Experiment gives LaOF (R-3m) a volume of 15.96 Å³/atom (diffraction). At the SevenNet-0 (machine-learned potential) level, rhombohedral LaOF (R-3m) shows a mean atomic volume of 16 A^3/atom. According to PBE, CoF4Li(010) (P2_1/c) (9.6 Å film) (remark: not the ground state) has a largest local spin magnetic moment μ_spin of 3.099 Bohr magnetons. According to r2SCAN, an Al_Zn center (site 4 of 4) in ordered Mg0.375Zn0.625O (Cm) (1 in 10) has a substitutional energy of -2.4 eV. At the r2SCAN+D3(BJ) level, a sheet of WSSe (P-3m1) (4 layers) shows an ionization energy of 4.7 eV.